Calculated properties

Formula  Space group  Functional  Remark  Result  observed
LaMn3Cr4O12  Im-3  r2SCAN+U  -  highest magnetic moment on any atom 3.39 μ_B; volume magnetization μ0M 0.00 T; energy of the lowest non-ferromagnetic order relative to the ferromagnetic state -2 meV per magnetic atom  -
Mn4Fe8Ge3Si  C2/m, no. 12  r²SCAN  the magnetic order is undecided  highest magnetic moment on any atom 2.90 μ_B; volume magnetization μ0M 0.00 T; magnitude of the spin polarization at the Fermi level 0.00 %  -
K3U4O12  Im-3m, no. 229  r²SCAN  the magnetic order is undecided  highest magnetic moment on any atom 0.71 μ_B; volume magnetization μ0M 0.00 T; magnitude of the spin polarization at the Fermi level 0.00 %; energy of the lowest non-ferromagnetic order relative to the ferromagnetic state -8 meV per magnetic atom  -
Mn2GaSbO6  R3, no. 146  r2SCANh  -  highest magnetic moment on any atom 4.20 μ_B; volume magnetization μ0M 0.00 T; energy of the lowest non-ferromagnetic order relative to the ferromagnetic state -28 meV per magnetic atom  -
La5Ni2Cu5  Cmcm, no. 63  r²SCAN  the magnetic order is undecided  highest magnetic moment on any atom 0.12 μ_B; volume magnetization μ0M 0.02 T; magnitude of the spin polarization at the Fermi level 4 %  -
Fe3BO6  Pnma  r2SCAN+U  -  highest magnetic moment on any atom 3.89 μ_B; volume magnetization μ0M 0.00 T; energy of the lowest non-ferromagnetic order relative to the ferromagnetic state -199 meV per magnetic atom  -
Hf2TiSi2  P4/mbm, no. 127  r²SCAN  -  highest magnetic moment on any atom 0.67 μ_B; volume magnetization μ0M 0.00 T; magnitude of the spin polarization at the Fermi level 0.00 %; energy of the lowest non-ferromagnetic order relative to the ferromagnetic state -30 meV per magnetic atom  -
FeZr24W7N48  Cm, no. 8  r²SCAN  the magnetic order is undecided  highest magnetic moment on any atom 1.35 μ_B; volume magnetization μ0M 0.02 T; energy of the lowest non-ferromagnetic order relative to the ferromagnetic state 0.0 meV per magnetic atom  -
Gd5N  R-3m, no. 166  r2SCAN+rVV10  -  highest magnetic moment on any atom 7.72 μ_B; volume magnetization μ0M 0.62 T; magnitude of the spin polarization at the Fermi level 37 %; energy of the lowest non-ferromagnetic order relative to the ferromagnetic state -37 meV per magnetic atom  -
Y2Ir2O7  Fd-3m, no. 227  r²SCAN  -  highest magnetic moment on any atom 0.50 μ_B; volume magnetization μ0M 0.18 T; magnitude of the spin polarization at the Fermi level 88 %; energy of the lowest non-ferromagnetic order relative to the ferromagnetic state 7 meV per magnetic atom  -
SmFe2Co2B  Cmm2, no. 35  r²SCAN  4f moments left out  highest magnetic moment on any atom 2.90 μ_B; volume magnetization μ0M 0.00 T; magnitude of the spin polarization at the Fermi level 0.00 %; energy of the lowest non-ferromagnetic order relative to the ferromagnetic state -14 meV per magnetic atom  SmFe2Co2B (CeCo4B type, P6/mmm): saturation magnetisation 0.891 T (4.2 K)
Ca23Hf4MoO32  Cmmm  r²SCAN  the magnetic order is undecided  highest magnetic moment on any atom 1.23 μ_B; volume magnetization μ0M 0.03 T; energy of the lowest non-ferromagnetic order relative to the ferromagnetic state 0.0 meV per magnetic atom  -
Mg7Ni16SnO32  I-42m, no. 121  r2SCAN+U  the magnetic order is undecided  highest magnetic moment on any atom 1.24 μ_B; volume magnetization μ0M 0.37 T; magnitude of the spin polarization at the Fermi level 100 %; energy of the lowest non-ferromagnetic order relative to the ferromagnetic state 6 meV per magnetic atom  -
Y15Bi16MoO48  R3, no. 146  r²SCAN  the magnetic order is undecided  highest magnetic moment on any atom 1.71 μ_B; volume magnetization μ0M 0.03 T; energy of the lowest non-ferromagnetic order relative to the ferromagnetic state 0.0 meV per magnetic atom  -
TmCoSi  P4/nmm, no. 129  r²SCAN  4f moments left out  highest magnetic moment on any atom 0.56 μ_B; volume magnetization μ0M 0.00 T; magnitude of the spin polarization at the Fermi level 0.00 %; energy of the lowest non-ferromagnetic order relative to the ferromagnetic state -5 meV per magnetic atom  -
Tb16WP15  Im-3m  GGA-PBEsol  4f moments left out  highest magnetic moment on any atom 2.06 μ_B; volume magnetization μ0M 0.00 T; magnitude of the spin polarization at the Fermi level 0.00 %; energy of the lowest non-ferromagnetic order relative to the ferromagnetic state -33 meV per magnetic atom  -
Lu16Cu15FeO48  P1  r2SCAN+U  the magnetic order is undecided  highest magnetic moment on any atom 3.18 μ_B; volume magnetization μ0M 0.00 T; energy of the lowest non-ferromagnetic order relative to the ferromagnetic state -9 meV per magnetic atom  -
Ac2CdTl  Fm-3m, no. 225  r²SCAN  -  highest magnetic moment on any atom 0.15 μ_B; volume magnetization μ0M 0.07 T; magnitude of the spin polarization at the Fermi level 27 %; energy of the lowest non-ferromagnetic order relative to the ferromagnetic state 8 meV per magnetic atom  -
antiperovskite Ti3InN  -  r2SCAN+rVV10  -  highest magnetic moment on any atom 0.37 μ_B; volume magnetization μ0M 0.00 T; magnitude of the spin polarization at the Fermi level 0.00 %; energy of the lowest non-ferromagnetic order relative to the ferromagnetic state -13 meV per magnetic atom  -
MnCo5Ga4  C2/m, no. 12  r²SCAN  -  highest magnetic moment on any atom 3.38 μ_B; volume magnetization μ0M 0.00 T; magnitude of the spin polarization at the Fermi level 0.00 %; energy of the lowest non-ferromagnetic order relative to the ferromagnetic state -15 meV per magnetic atom  -
CePdAl  P-62m, no. 189  r²SCAN  the magnetic order is undecided  highest magnetic moment on any atom 0.91 μ_B; volume magnetization μ0M 0.19 T; magnitude of the spin polarization at the Fermi level 47 %  ordered moment 1.7 μB (for Ce, roughly, on the two thirds of the atoms that order, at a low temperature, by neutron diffraction)
AgW7Se16  Cm, no. 8  r2SCAN+rVV10  the magnetic order is undecided  highest magnetic moment on any atom 0.30 μ_B; volume magnetization μ0M 0.01 T; magnitude of the spin polarization at the Fermi level 9 %; energy of the lowest non-ferromagnetic order relative to the ferromagnetic state 0.0 meV per magnetic atom  -
NpCuGe  P63/mmc, no. 194  r²SCAN  -  highest magnetic moment on any atom 3.73 μ_B; volume magnetization μ0M 0.78 T; magnitude of the spin polarization at the Fermi level 86 %; energy of the lowest non-ferromagnetic order relative to the ferromagnetic state 25 meV per magnetic atom  -
Ga16RhSn7O32  Cm  r²SCAN  the magnetic order is undecided  highest magnetic moment on any atom 0.61 μ_B; volume magnetization μ0M 0.01 T; energy of the lowest non-ferromagnetic order relative to the ferromagnetic state 0.0 meV per magnetic atom  -
Ba16Zr3Ti12WO48  R3m  r2SCANh  the magnetic order is undecided  highest magnetic moment on any atom 0.69 μ_B; volume magnetization μ0M 0.02 T  -
LuFe10Si2  C2/m, no. 12  r²SCAN  -  highest magnetic moment on any atom 2.77 μ_B; volume magnetization μ0M 1.69 T; magnitude of the spin polarization at the Fermi level 31 %; energy of the lowest non-ferromagnetic order relative to the ferromagnetic state 150 meV per magnetic atom  -
Ba5Co5O14  P-3m1, no. 164  r2SCAN+rVV10  the magnetic order is undecided  highest magnetic moment on any atom 2.78 μ_B; volume magnetization μ0M 0.40 T; energy of the lowest non-ferromagnetic order relative to the ferromagnetic state 1 meV per magnetic atom  -
Ba2ZnOsO6  Fm-3m, no. 225  r²SCAN  -  highest magnetic moment on any atom 0.89 μ_B; volume magnetization μ0M 0.18 T; magnitude of the spin polarization at the Fermi level 100 %; energy of the lowest non-ferromagnetic order relative to the ferromagnetic state 23 meV per magnetic atom  -
BiIrO4  P21/c, no. 14  r²SCAN  the magnetic order is undecided  highest magnetic moment on any atom 0.41 μ_B; volume magnetization μ0M 0.00 T; magnitude of the spin polarization at the Fermi level 0.00 %; energy of the lowest non-ferromagnetic order relative to the ferromagnetic state -4 meV per magnetic atom  -
Li4Co3Ti3O7(TeO6)(TeO3)  Cm, no. 8  r2SCAN+U  -  highest magnetic moment on any atom 2.58 μ_B; volume magnetization μ0M 0.00 T; energy of the lowest non-ferromagnetic order relative to the ferromagnetic state -9 meV per magnetic atom  -
Fe3Ir2  I4/mmm, no. 139  r²SCAN  -  highest magnetic moment on any atom 3.33 μ_B; volume magnetization μ0M 1.27 T; magnitude of the spin polarization at the Fermi level 10 %; energy of the lowest non-ferromagnetic order relative to the ferromagnetic state -16 meV per magnetic atom  -
CuAs2O6  C2/m, no. 12  r²SCAN  -  highest magnetic moment on any atom 0.73 μ_B; volume magnetization μ0M 0.00 T; energy of the lowest non-ferromagnetic order relative to the ferromagnetic state -13 meV per magnetic atom  -